DFT results

LDA predicts that In3Ga2Al2As7 (I-4m2) (remark: doubtful: the gap is so narrow that the bands may be crossed or inverted) has a theoretical smallest direct gap of 0.139 eV.
HSE06 predicts that AgBiF4 (I4_1/amd) (biaxial ε∥ = +0.8%, (001) plane) has a theoretical smallest direct gap of 5.062 eV, an energy relative to the unstrained cell of 0.703 meV/atom and a mean in-plane stress, positive in tension of 0.899 GPa.
HSE06 gives InGa3P2As2 (Amm2) a theoretical smallest direct gap of 1.299 eV.
r2SCAN predicts that AlB2N3 (Imm2) (-1.5% uniaxial strain along [010], other dimensions held) has a theoretical smallest direct gap of 4.034 eV.
B3LYP predicts that MgSnO2 (I4mm) (under biaxial strain of +1% in the (100) plane, other dimensions fixed) has a theoretical smallest direct gap of 3.487 eV.
HSE06 gives dolomite (CaMgC2O6) (uniaxially strained by +1.5% along [0001]) a theoretical smallest direct gap of 7.611 eV.
HISS gives Ge7SSe5Te (R3m) a theoretical smallest direct gap of 0.649 eV.
HSE06 gives Ga2AlN2As (Cm) (remark: doubtful) a theoretical smallest direct gap of 0.332 eV.
r2SCAN+D3(BJ) predicts that gallium niobate (GaNbO4) (F-43m) has a theoretical smallest direct gap of 5.640 eV.
HISS predicts that KAuSe2 (P4/mbm) (biaxial ε∥ = -1%, (100) plane) has a theoretical smallest direct gap of 2.405 eV, an energy relative to the unstrained cell of 1.227 meV/atom and a mean in-plane stress, positive in tension of -0.700 GPa.
HISS predicts that MgCd2Hg2Se5 (I-4m2) (uniaxially strained by -2.4% along [110]) has a theoretical smallest direct gap of 1.247 eV, an energy relative to the unstrained cell of 1.417 meV/atom and a uniaxial stress, positive in tension of -0.647 GPa.
HSE06 gives CsK3Cl4 (Cmmm) a theoretical smallest direct gap of 6.181 eV.
PBEsol predicts that SrSO4 (I41/amd) has a theoretical smallest direct gap of 5.674 eV.
HISS gives Pb2MgSnSe4 (P2/m) (uniaxially strained by +2.25% along [010]) a theoretical smallest direct gap of 0.288 eV.
RS-DDH predicts that MgGa4P4S (R3m) has a theoretical smallest direct gap of 2.092 eV.
HSE06 gives cubic antiperovskite Ca3GeO (Pm-3m) (uniaxially strained by +1.5% along [001]) a theoretical smallest direct gap of 0.424 eV, an energy relative to the unstrained cell of 1.789 meV/atom and a uniaxial stress, positive in tension of 1.791 GPa. As measured, unstrained Ca3GeO (Imma) has a band gap of 0.8 eV (powder, diffuse reflectance).
r2SCAN gives silica (SiO2) (P2_1/c) (biaxial ε∥ = -0.75%, (100) plane) a theoretical smallest direct gap of 6.404 eV. When unstrained SiO2 (P42/mnm) is measured, the optical gap is 8.75 eV (single crystal, 290 K, optical absorption threshold).
evGW0@PBEsol gives cubic boron phosphide a theoretical smallest direct gap of 4.445 eV. As measured, BP (F-43m) has a smallest direct gap of 4.25 eV (film, photo- and electroreflectance).
HSE06 gives Y2CN2O2 (P6_3/mmc) (uniaxially strained by +2.25% along [0001]) a theoretical smallest direct gap of 5.192 eV.
r2SCAN gives MgSnF6 (Fm-3m) (at 4 GPa) a theoretical smallest direct gap of 6.407 eV.
HISS predicts that cubic barium disilicide has a theoretical smallest direct gap of 0.501 eV. In experiments on BaSi2 (Pnma), the smallest direct gap is 1.39 eV (film, 500 nm, 295 K, direct absorption edge from photocurrent spectrum).
BEEF-vdW gives 1T-hafnium disulfide (P-3m1) (uniaxially strained by -3% along [11-20]) a theoretical smallest direct gap of 1.867 eV.
WC predicts that Mg2SnGeO6 (C2/m) has a theoretical smallest direct gap of 1.877 eV.
QSGW gives aluminum nitride (AlN) (Fm-3m) (biaxial ε∥ = -3%, (110) plane) a theoretical smallest direct gap of 9.026 eV. Experimentally, AlN (F-43m) has a smallest direct gap of 5.93 eV (film, spectroscopic ellipsometry).
r2SCAN+D4 gives tellurium dioxide (TeO2) (Pmc2_1) a theoretical smallest direct gap of 3.571 eV. Experiment gives TeO2 (alpha-TeO2 (paratellurite), P41212) a smallest direct gap of 3.79 eV (powder, diffuse reflectance spectroscopy).
PBEsol gives Lu2O2Te (P-3m1) (biaxial ε∥ = -1%, (10-10) plane) a theoretical smallest direct gap of 0.344 eV.
r2SCAN0 predicts that CdZnSe2 (P-4m2) (+1% biaxial strain in the (001) plane) has a theoretical smallest direct gap of 2.760 eV. Experimentally, unstrained CdZnSe2 (alloy, F-43m) has a band gap of 2.1 eV (experimental value quoted from Adachi's 2009 compilation).
r2SCAN predicts that B5P3AsSb (R3m) (+3.6% shear, axes [1-100] and [0001]) (remark: doubtful: the gap is so narrow that the bands may be crossed or inverted) has a theoretical smallest direct gap of 1.856 eV.
evGW@r2SCAN gives Ba3Bi2O5Se (P4/mmm) (using the Ba3In2O5Se cell parameters) a theoretical smallest direct gap of 2.221 eV.
LDA gives Al2SnSe (I-42d) (using the Al2SnTe cell parameters) a theoretical smallest direct gap of 0.453 eV.
r2SCAN+rVV10 predicts that NaSnGaF6 (P3) has a theoretical smallest direct gap of 4.869 eV.
DD-RSH-CAM+SOC gives Pb2Zn2SeSTe2 (Pm) a theoretical smallest direct gap of 1.520 eV.